Computed values

tetragonal TiAu2 (I4/mmm, tetragonal) by rev-vdW-DF2 → lattice constant a 3.440 Å, unit cell dimension c 8.549 Å [experimental value: a = 3.419 Å]
double perovskite Ba2MgWO6 (Fm-3m), on the r2SCAN structure by CAM-B3LYP → theoretical energy gap 7.48 eV
A15 Nb3Au by rev-vdW-DF2 → P-wave velocity 4.97 km s⁻¹, transverse sound velocity 2.38 km s⁻¹, characteristic Debye temperature Θ 296 K [experimental value: Debye temperature = 280 K (A15, calorimetric)]
monoclinic Mg7Si4O14(OH)2 (C2, monoclinic) by vdW-DF2 → formation energy from the elements -2.85 eV/atom
TiOCl (Pmmn) by SCAN → V/N 17.4 Å3/atom [experimental value: volume = 17.06 Å³/atom (diffraction)]
Pb7O4(BO3)Br3 (C2/c) by vdW-DF3-opt2 → V/N 21.4 Å3/atom [experimental value: volume = 21.17 Å³/atom (293 K, diffraction)]
α-Al2O3 (R-3c, rhombohedral) by r2SCANh → V/N 8.4 Å3/atom [experimental value: volume = 8.50 Å³/atom (diffraction)]
Ba (Im-3m) by PBE+D3 → elastic stiffness constant C33 12.4 GPa, elastic stiffness constant C44 11.0 GPa, elastic stiffness constant C66 11.0 GPa [experimental value: C44 = 9.5 GPa (300 K, inelastic neutron scattering)]
NaBrO3 (P213) by r2SCAN+D3 → theoretical min. direct gap 5.17 eV
Ba4B11O20F (Cmc21), on the r2SCAN structure by G0W0 from r2SCAN → theoretical energy gap 8.02 eV
zinc-blende AlAs by rVV10 → TO phonon frequency at Γ 341 cm-1 [experimental value: zone-centre TO phonon = 360 cm⁻¹ (298 K)]
monoclinic Hg3Se2Br2 (C2/m, monoclinic) by r2SCAN+rVV10, corrected for spin-orbit coupling → formation energy from the elements -0.44 eV/atom
fluorite-type SrCl2 (Fm-3m) by HSEsol → highest phonon frequency as q → 0 including the nonanalytic term 231 cm-1, longitudinal-optical (LO) phonon frequency at the Brillouin zone center 231 cm-1 [experimental value: zone-centre LO phonon = 228 cm⁻¹ (fluorite, single crystal, infrared)]
1T-FeI2 by DFT-LDA → lattice constant a 3.765 Å, unit cell dimension c 5.987 Å [experimental value: a = 4.03 Å]
tetragonal TiRh (P4/mmm, tetragonal) by AM05 → site-resolved spin magnetic moment of Ti 0.00 μ_B
L21 Ru2VGe by LAK → lattice constant a 6.052 Å
B2 RhGa (Pm-3m, cubic) by vdW-DF3-opt2 → formation energy from the elements -0.64 eV/atom [experimental value: formation enthalpy = -146 kJ/mol (give or take 0.024, by direct synthesis calorimetry)]
cubic Na (Im-3m, cubic) by r2SCANh → incompressibility 8 GPa [experimental value: bulk modulus = 6.8 GPa (bcc, 298 K)]
SmAlO3 perovskite by AM05 → V/N 10.4 Å3/atom [experimental value: volume = 10.46 Å³/atom (diffraction)]
Sr3Cr2O8 (R-3m) by r2SCAN0 → magnetic moment per atom 0.15 μB per atom [experimental value: Sr3Cr2O8 (monoclinic, orbitally ordered, C2/c): saturation moment per atom = 0.1515 μB (single crystal, in a saturating field, 1.5 K, pulsed high-field magnetisation)]
hexagonal Ti2InC (P63/mmc, hexagonal) by r2SCAN+D3 → isotropic shear modulus 111 GPa, isotropic Young's modulus 265 GPa, isotropic Poisson's ratio 0.194, elastic stiffness constant C11 316 GPa, elastic stiffness constant C12 73.1 GPa, elastic stiffness constant C13 61.3 GPa
hexagonal YMnO3 (P63cm, hexagonal), DFT+U geometry obtained with the r2SCAN functional by r2SCAN with its own U and V → site-resolved spin magnetic moment of Mn 3.40 μ_B [experimental value: ordered moment = 2.9 μB (hexagonal, for Mn, 30 K, neutron powder diffraction)]
orthorhombic MoBr3 (Pmmn, orthorhombic) by vdW-DF3-opt2 → site-resolved spin magnetic moment of Mo 1.47 μ_B
layered perovskite Nd2Ti2O7 by PBE+D3 → formation energy from the elements -3.34 eV/atom
Er-211 (BaEr2CuO5) by DFT-LDA (remark: of the electrons alone, at long wavelengths) → optical index n 2.94, n_max − n_min 1.01
diamond cubic Si (Fd-3m, cubic) by RPBE (remark: of the electrons alone, at long wavelengths) → optical index n 3.57, n_max − n_min 0.000 [experimental value: refractive index = 3.42 (at 4000 nm)]
ilmenite-type CoTiO3 by B3LYP (remark: in its own antiferromagnetic order) → magnetic moment per atom 0.00 μB per atom
KSb5S8 (Pc) by r2SCAN+D3 → V/N 25.8 Å3/atom
cubic La3Se4 (I-43d, cubic) by HSEsol → lattice constant a 8.966 Å [experimental value: a = 9.06 Å (diffraction)]
cubic SrTiO3 by DFT-LDA (remark: of the electrons alone, at long wavelengths) → optical index n 2.51, n_max − n_min 0.000 [experimental value: refractive index = 2.409 (single crystal, at 589 nm, Verneuil boule); SrTiO3 (phase not stated): size of the birefringence = 0.001 (single crystal, 99% 18O-substituted, ferroelectric, approximate low-temperature maximum, zero field, rotating analyzer)]
hexagonal Mn3Sn (P63/mmc, hexagonal) by r2SCAN meta-GGA → P-wave velocity 4.24 km s⁻¹, transverse sound velocity 2.43 km s⁻¹, characteristic Debye temperature Θ 315 K
tetragonal Zn3As2 (P42/nmc, tetragonal) by GGA-PBE → formation energy from the elements -0.14 eV/atom [experimental value: formation enthalpy = -136 kJ/mol, or -0.282 eV/atom]